{"compound": "ordered Sn₀.₂₅Ge₀.₇₅P", "space_group": "Pm", "method": "HSE06+D3(BJ)", "calculated band gap [eV]": 0.20}
{"compound": "Zr4IrZn3", "space_group": "Pmmm", "method": "GGA-PBEsol", "lowest optical phonon at the zone centre (negative if imaginary) [cm⁻¹]": 62.99}
{"compound": "Cr₃Hf₂Ta₃C₈", "space_group": "P2/m", "system": "uniaxial strain ε = +3% along [001]", "method": "GGA-PBEsol", "volume [Å³ per atom]": 10.5}
{"compound": "C12H4Cl4S4", "space_group": "P21/c", "system": "at 4 GPa", "method": "rVV10", "remark": "doubtful", "mean electron effective mass [electron masses]": 7.06}
{"compound": "YGaO₃", "space_group": "R3c", "method": "HSE06", "calculated smallest direct gap [eV]": 5.698}
{"compound": "CsSnPBr₆", "space_group": "P312", "method": "vdW-DF-cx", "hole mass (harmonic mean over directions) [m_e]": 5.001}
{"compound": "ZnO", "space_group": "P3m1", "measured": "ZnO (wurtzite, P63mc): band gap = 3.2 eV", "method": "DD-RSH-CAM", "calculated band gap [eV]": 3.25}
{"compound": "Au₂CuAs", "space_group": "P4/mmm", "method": "GGA-PBEsol", "formation energy [eV per atom]": 0.08}
{"compound": "ordered Pb₂CdO₂Br₀.₅Cl₁.₅", "space_group": "P1", "method": "rVV10", "hole mass (harmonic mean over directions) [m_e]": 1.266}
{"compound": "Ru₈Ga", "space_group": "I4/mmm", "method": "GGA-PBEsol", "volume [Å³ per atom]": 13.5}
{"compound": "LuYO₄", "space_group": "Cm", "method": "PBEsol+SOC", "calculated smallest direct gap [eV]": 3.623}
{"compound": "NaAg₂TlSe₂", "space_group": "P-3m1", "method": "PET-OMat-S (machine-learned potential)", "lowest optical phonon at the zone centre (negative if imaginary) [cm⁻¹]": 34.08}
{"compound": "ScWMo₄", "space_group": "C2/m", "method": "OFR2", "density of states within about 0.2 eV of the Fermi level [states/eV per atom]": 0.667}
{"compound": "Y₆WS₁₂", "space_group": "R-3", "method": "r2SCAN0", "calculated band gap [eV]": 2.10}
{"compound": "ordered SrCuSn₀.₅Ge₁.₅", "space_group": "Amm2", "method": "GGA-PBEsol", "formation energy [eV per atom]": -0.45}
{"compound": "Cu₃Se₂", "space_group": "R32", "system": "at 16 GPa", "measured": "Cu3Se2 (P-421m) at ambient pressure: volume = 17.54 Å³/atom (diffraction)", "method": "r²SCAN", "volume [Å³ per atom]": 14.6}
{"compound": "Sc₂ZrNiCu₂Al₃", "space_group": "Amm2", "system": "+2.25% biaxial strain in (100), no Poisson relaxation", "method": "GGA-PBEsol", "density of states within about 0.2 eV of the Fermi level [states/eV per atom]": 0.561, "energy relative to the unstrained cell [meV/atom]": 11.89, "mean in-plane stress, positive in tension [GPa]": 5.132}
{"compound": "Fe₃GeTe₂", "space_group": "P6₃/mmc", "method": "HSE06", "calculated band gap [eV]": 0.00}
{"compound": "ZrSPo", "space_group": "Pnma", "method": "r2SCAN+rVV10", "calculated band gap [eV]": 0.00}
{"compound": "Fe₆GaTl", "space_group": "P4/mmm", "system": "(001) in-plane biaxial strain of -0.75%", "method": "GGA-PBEsol", "volume [Å³ per atom]": 12.6}
{"compound": "BaGa₂B₂O₇", "space_group": "R32", "method": "LAK", "mean electron effective mass [electron masses]": 0.54}
{"compound": "TaAu", "space_group": "Cmme", "method": "r²SCAN", "formation energy [eV per atom]": -0.11}
{"compound": "Cs2NaInClF5", "space_group": "I4mm", "method": "GGA-PBEsol", "volume [Å³ per atom]": 19.7}
{"compound": "Tl₂S₅", "space_group": "C2/m", "method": "r²SCAN", "hole mass (harmonic mean over directions) [m_e]": 0.347}